{"compound": "La-Au-Al compound LaAuAl5", "space_group": "P4/mmm", "method": "N12-SX", "calculated energy gap [eV]": 0.00}
{"compound": "BeCd3SeTe3", "space_group": "Amm2", "method": "DD-RSH-CAM", "calculated energy gap [eV]": 2.01}
{"compound": "scandium oxide Sc2O", "space_group": "Fddd", "method": "LDA", "calculated energy gap [eV]": 0.00}
{"compound": "barium strontium oxide Ba3SrO4", "space_group": "Cmmm", "method": "HSE06", "calculated energy gap [eV]": 3.39}
{"compound": "In2NAs", "space_group": "R3m", "method": "HSE03", "calculated energy gap [eV]": 0.00}
{"compound": "TeO3", "space_group": "R-3c", "system": "+3% uniaxial strain along [0001], other dimensions held", "method": "HSE06", "calculated energy gap [eV]": 2.49, "observed": "unstrained TeO3 (VF3-type rhombohedral (phase I, beta-TeO3), R-3c): band gap 3.25 eV (powder)"}
{"compound": "Tl2H2I3Br", "space_group": "Fmm2", "system": "+0.5% (001) biaxial strain", "method": "HISS", "calculated energy gap [eV]": 3.00}
{"compound": "magnesium cadmium sulfide MgCdS2", "space_group": "P1", "method": "DD-r2SCANH", "calculated energy gap [eV]": 3.74}
{"compound": "Cd3Hg3S2Se4", "space_group": "P-3m1", "system": "cell parameters taken from Cd3Sn3S2Se4", "method": "PBEsol", "calculated energy gap [eV]": 0.00}
{"compound": "gallium selenide GaSe", "space_group": "Cm", "method": "GW (G0W0@PBEsol)", "calculated energy gap [eV]": 1.34, "observed": "GaSe (2H): band gap 2.1 eV (indirect)"}
{"compound": "gold fluoride AuF3", "space_group": "R-3m", "method": "r²SCAN", "calculated energy gap [eV]": 0.00}
{"compound": "Cu2CdSnSTe3", "space_group": "Cm", "method": "PBEsol", "calculated energy gap [eV]": 0.00}
{"compound": "Zr-Ag-Au compound ZrAgAu4", "space_group": "F-43m", "method": "vdW-DF3-opt2", "calculated energy gap [eV]": 0.00}
{"compound": "Ba2CuO2Cl", "space_group": "R-3m", "method": "revTPSS", "calculated energy gap [eV]": 2.41}
{"compound": "potassium cadmium chloride K3Cd2Cl7", "space_group": "I4/mmm", "method": "r2SCAN+rVV10", "calculated energy gap [eV]": 3.26}
{"compound": "zirconium molybdenum oxide ZrMo2O8", "space_group": "C2/c", "system": "under uniaxial strain of +2% in the [100] direction, other dimensions fixed", "method": "r2SCAN+SOC", "calculated energy gap [eV]": 3.27}
{"compound": "Ag-Mg-Bi compound AgMgBi", "space_group": "C2/m", "method": "HSE06", "calculated energy gap [eV]": 0.00}
{"compound": "Cu2Ga2Se3S", "space_group": "C2", "system": "external pressure of 4 GPa", "method": "GW (G0W0@HSE06)", "calculated energy gap [eV]": 1.77, "observed": "CuGaS0.5Se1.5 (alloy, I-42d) at ambient pressure: band gap 1.87 eV (experimental value quoted from Samanta)"}
{"compound": "strontium lead bromide SrPbBr4", "space_group": "C2/m", "method": "HSE06", "calculated energy gap [eV]": 3.95}
{"compound": "Zr2ZnAl", "space_group": "Pmmm", "method": "HSE06", "calculated energy gap [eV]": 0.00}
{"compound": "B2 VRu", "method": "HSEsol", "calculated energy gap [eV]": 0.00, "observed": "band gap 0 eV (CsCl type, a metal, no gap)"}
{"compound": "2H-GaAs", "system": "-3% (11-20) biaxial strain", "method": "WC", "calculated energy gap [eV]": 0.31, "observed": "unstrained GaAs (zincblende, F-43m): band gap 1.42 eV (298 K)"}
{"compound": "Ga8TeSe7", "space_group": "P3m1", "system": "-1.5% uniaxial strain along [11-20]", "method": "HSE06+D3(BJ)", "calculated energy gap [eV]": 1.39}
{"compound": "Mg-Rh compound MgRh5", "space_group": "R32", "system": "-1.2% (0001) biaxial strain", "method": "HSE12s", "calculated energy gap [eV]": 0.00}